{"formula": "HfCrSi", "sg": "Pnma", "case": "(210) surface", "xc": "PET-MAD, on structures that it relaxed and DFT didn't", "remark": "on (210), N next to Hf, H to Cr", "barrier to splitting adsorbed NH3 by a learned potential, which relaxed the structures [eV]": 0.94, "transition-state energy for splitting NH3 by a learned potential, which relaxed the structures [eV]": -0.548}
{"formula": "LiGaMo₂O₈", "sg": "P-1, No. 2", "xc": "r2SCAN", "bulk modulus [GPa]": 61}
{"formula": "silver molybdate", "sg": "Fd-3m, No. 227", "xc": "an optimally tuned hybrid with spin-orbit coupling", "calculated band gap [eV]": 5.00, "lab value": "optical gap 3.38 eV (the highest of five samples, the lowest being 3.30 eV, at an unstated temperature, by diffuse reflectance, on a powder)"}
{"formula": "(110)-oriented NaGe₂N₃ surface", "sg": "Cmc2₁, No. 36", "xc": "HSE06, as a correction to r2SCAN+rVV10", "ionisation energy by HSE06 at the most stable face [eV]": 5.61, "electron affinity by HSE06 [eV]": 1.54}
{"formula": "hexagonal close-packed zirconium", "xc": "RPBE", "remark": "−0.64 eV and −0.89 eV on other faces", "adsorption energy of H by RPBE [eV]": -0.93}
{"formula": "(1-20)-oriented MgSc₆S₈ surface", "sg": "P-1, No. 2", "xc": "r2SCAN", "work function [eV]": 3.02}
{"formula": "pseudowollastonite-type strontium germanate", "sg": "C2/c, No. 15", "xc": "HSE06", "calculated band gap [eV]": 5.29, "lab value": "band gap 5.2 eV (optical transmission)"}
{"formula": "Ag3Zr2F14", "sg": "P-1", "xc": "r2SCAN", "elongation of the equilibrium shape": 1.137, "flatness of the equilibrium shape": 1.22, "share of the equilibrium shape on its main form of face [%]": 25, "mean surface energy of the equilibrium shape [J/m²]": 0.42, "formation energy of a 5 nm particle [eV per atom]": -2.679, "sphericity of the equilibrium shape": 0.88}
{"formula": "calcium metagermanate wollastonite", "xc": "HSE06", "energy of formation [eV/atom]": -2.40, "lab value": "formation enthalpy -1280 kJ/mol (298 K, thermochemical tables)"}
{"formula": "(11-1)-oriented Fe₃Pt₇ surface", "sg": "C2/m, No. 12", "xc": "r2SCAN", "adsorption energy of whole H2S in r2SCAN [eV]": -0.60}
{"formula": "YIn₃S₆", "sg": "P2₁/m, No. 11", "xc": "r2SCAN+rVV10", "shear modulus [GPa]": 32, "Young's modulus [GPa]": 85}
{"formula": "CuMg₂AlSe₄", "sg": "Pmn2₁, No. 31", "xc": "r2SCAN+rVV10", "density [g/cm³]": 3.99, "energy above competing phases [meV/atom]": 28, "cohesive energy [eV/atom]": 3.87}